Simulation summary

alpha-NaVO3 (space group C2/c)
functional: SCAN
volume: 13.6 Å³ per atom
experiment: NaVO3 (Cc): volume 13.74 Å³/atom (diffraction)